formula  space group  case  experiment  method  remark  result
BaSrTi2O6  Pmm2  -  -  PBE  -  a 3.959 Å; unit-cell parameter b 7.917 Å; unit-cell parameter c 4.103 Å; ρ_calc 5.380 g/cm3; average distance from each atom to its closest neighbor 2.074 Å
MnAsTe₃  C2/m  -  -  LDA  -  calculated band gap 0.00 eV
Co  Fm3̄m  -  volume 11.13 Å³/atom (291 K, diffraction)  rSCAN  -  average volume per atom 10.8 Å³/atom
ordered PbGe₀.₅Si₂.₅  Cmm2  -  -  PET-OMat-S (machine-learned potential)  -  average volume per atom 25.5 Å³/atom
GeSn₂  P3̄m1  external pressure of 1.5 GPa  -  PW91  -  D(E) averaged from about 0.2 eV below to about 0.2 eV above E_F 0.089 states/eV per atom
ordered AgCl₀.₅I₀.₅  P4mm  -  -  GW (G₀W₀@PBEsol)  -  calculated band gap 2.23 eV
Zr₈CN₇  C2/m  under uniaxial strain of +2.4% in the [100] direction  -  PBE  -  first-shell Zr bond distance (max.) 2.354 Å; average lateral strain -0.608 %
ErNi₄Ag  F4̄3m  -1% isotropic strain within the (001) plane  -  PBEsol  doubtful  magnetic moment 0.60 μ_B/atom
ordered LiTa₀.₅Nb₀.₅O₃  C2  under uniaxial strain of -0.5% in the [001] direction  -  HSE06@PBE  -  calculated direct band gap 5.766 eV
TiCd  P4/nmm  -  -  PBE  -  D(E) averaged from about 0.2 eV below to about 0.2 eV above E_F 0.617 states/eV per atom; average Fermi velocity 3.560 10⁵ m/s; isotropically averaged Drude plasma energy 4.163 eV; bare in-plane plasma frequency ω_p,ab 4.361 eV; unscreened plasma frequency along c 3.736 eV; (ρλ)_avg over directions 15.07 10⁻¹⁶ Ω m²
tetragonal CaTiO₃ perovskite  -  -  volume 11.76 Å³/atom (298 K, diffraction)  rigid-ion Morse (force field)  -  average volume per atom 11.3 Å³/atom
ordered HgS₀.₅Se₀.₅  P4̄m2  -0.5% isotropic strain within the (001) plane  -  MACE-MPA-0 (machine-learned potential)  -  E(ε) − E(0) 0.149 meV per atom; average in-plane stress (σ_xx + σ_yy)/2 (tensile > 0) -0.166 GPa
Cs₃Sb  P6₃/mmc  -  Cs3Sb (phase not stated): band gap 1.6 eV (direct)  PBE+D3(BJ)  doubtful: the gap is so narrow that the bands may be crossed or inverted  calculated band gap 0.08 eV
Na₂GeO₃  Cmc2₁  biaxially strained by +2.25% in the (001) plane, cell otherwise fixed  -  PBE  -  conduction-band effective mass 0.43 mₑ
HgS  P3₁21  -  formation enthalpy -58.2 kJ/mol (α (cinnabar), 298 K)  PBE  -  E_form -0.42 eV/atom
Ti₅CN₄  C2/m  [001]–[010] shear strain: +0.75%  -  PBEsol  -  calculated band gap 0.00 eV
Mg4TiSiO8  P3m1  -  -  PET-OMat-S (machine-learned potential)  -  compression modulus 105 GPa
ordered Ba₀.₅Sr₀.₅ZrO₃  Imm2  external pressure of 4 GPa  -  PBEsol  -  calculated direct band gap 3.616 eV
SnO  -  atomically thin sheet, uniaxial ε = +2% along the shortest lattice translation  -  PBEsol  -  E(ε) − E(0) -0.237 meV per atom; in-plane uniaxial stress (+ tensile, − compressive) -0.121 N/m
zinc-blende CdSe  -  +0.75% isotropic strain within the (111) plane  unstrained CdSe (zincblende, F-43m): zone-centre TO phonon 169 cm⁻¹ (300 K)  PBEsol  without LO-TO splitting  maximum zone-center phonon frequency (no LO-TO splitting) 166 cm^-1
Si2N2O  Cmc21  -  volume 11.81 Å³/atom (diffraction)  r²SCAN  -  average volume per atom 11.9 Å³/atom
ordered Cd₀.₅Zn₀.₅S₀.₅Se₀.₅  P3m1  -  -  PBEsol  -  elastic modulus C33 112.9 GPa; elastic modulus C44 17.91 GPa; polycrystalline Poisson's ratio ν (Hill average) 0.346; longitudinal sound velocity v_l (polycrystalline) 4.239 km s⁻¹; transverse sound velocity v_t of the polycrystalline aggregate 2.055 km s⁻¹; Debye temperature from elastic constants 239.7 K
As  -  atomically thin sheet  -  rev-vdW-DF2  -  E_vac − E_VBM 4.62 eV
Li₂Bi₂SO₃  Imm2  -  -  r2SCAN+D3(BJ)  -  E_form -1.31 eV/atom
ordered Sr₀.₅Ca₀.₅O  P6̄m2  -  -  PBEsol  -  E_form -2.82 eV/atom
Bi₂RuFeO₆  Cm  -  -  RPBE  -  calculated band gap 0.00 eV
Hg4Se3Te  Cm  -  -  LDA  -  ρ_calc 8.215 g/cm3; average distance from each atom to its closest neighbor 2.650 Å; unit-cell parameter b 4.371 Å; unit-cell parameter c 7.549 Å; β angle of the conventional unit cell 117.8 °; Hg-site bond length averaged over the 4 nearest neighbours 2.678 Å
TaC  P63mc  -  TaC (Fm-3m): volume 11.04 Å³/atom (diffraction)  SevenNet-l3i5 (machine-learned potential)  -  average volume per atom 14.1 Å³/atom
CoZn₂WO₆  R3  -  -  r²SCAN  -  largest atomic spin magnetic moment 2.680 μ_B
ordered In₀.₂₅Ga₀.₇₅Te₀.₅Se₀.₅  P3m1  biaxially strained by -2.4% in the (0001) plane, cell otherwise fixed  -  PBE+D3(BJ)  without LO-TO splitting  maximum zone-center phonon frequency (no LO-TO splitting) 300 cm^-1
ScGe2SbTe5  P3m1  -  -  HSE06  -  calculated direct band gap 0.665 eV
PtNiCu₂  C2/m  -  -  PBE  -  E_form -0.09 eV/atom